| crystal | space group | functional | average volume per atom [Å3/atom] | experiment |
|---|---|---|---|---|
| uranium diboride | P6/mmm | rev-vdW-DF2 | 11.0 | volume 11.28 Å³/atom (diffraction) |
| titanium silicon carbide MAX phase | - | OFR2 | 11.9 | volume 11.89 Å³/atom (diffraction) |
| Na2Ti2As2O | I4/mmm | vdW-DF2 | 19.1 | - |
| Tm2CdS4 | Fd-3m | DFT (r2SCAN) | 24.5 | - |